First-principles data

crystal  space group  system  method  remark  result  expt.
B1 indium nitride  -  -  optB88-vdW  -  V/N 13.0 Å³/atom  InN (P63mc): volume 15.39 Å³/atom (diffraction)
monoclinic zirconium vanadium selenide ZrVSe$_4$  Pc  +1.6% biaxial strain in the (001) plane, other dimensions held  PBEsol  -  net spin moment 0.17 μ_B/atom  -
Ge₂SbAlS₅  No. 156  -  LDA  -  theoretical E$_g$ (direct) 0.661 eV  -
orthorhombic Cd$_4$S$_3$Te  Amm2  +3% biaxial strain in the (010) plane, other dimensions held  PET-OMat-S (machine-learned potential)  -  energy relative to the unstrained structure 15.70 meV per atom; mean biaxial stress (tension positive) 2.776 GPa  -
hexagonal Ag$_2$In intermetallic  P6$_3$/mmc  at 10 GPa  PBE  -  relative volume change -9.783 %  -
tetragonal SnBiSbS$_4$  I$\bar{4}$m2  -  PET-OMAD-S (machine-learned potential)  -  minimum optical phonon frequency ω$_{min}$ at the Γ point (imaginary modes negative) -98.63 cm-1  -
rock-salt BaSe  Fm-3m  -  r2SCAN  -  V/N 36.7 Å³/atom  volume 35.94 Å³/atom (diffraction)
cubic MnO$_2$ (manganese dioxide)  Fm$\bar{3}$m  -  PBEsol  -  V/N 8.8 Å³/atom  MnO2 (P42/mnm): volume 9.26 Å³/atom (diffraction)
TaNb5P6  Imm2  +2.4% biaxial strain in the (010) plane  optB88-vdW  -  DOS within ~0.4 eV of E$_F$ 0.284 states/eV per atom  -
hexagonal SiGe  P$\bar{6}$m2  -  r2SCAN  doubtful  static ε$_r$ 12.8  -
hexagonal ZnSiN$_2$ (zinc silicon nitride)  P$\bar{6}$m2  on the lattice of ZnGeN2  LDA  doubtful: it relaxed to a cell whose proportions differ from the given one's by over 8%  DOS within ~0.2 eV of E$_F$ 0.389 states/eV per atom  -
YTaCu2Si4  P4mm  +1.6% biaxial strain in the (110) plane  PBE  -  DOS within ~0.2 eV of E$_F$ 0.277 states/eV per atom; energy relative to the unstrained structure 6.247 meV per atom; mean biaxial stress (tension positive) 3.782 GPa  -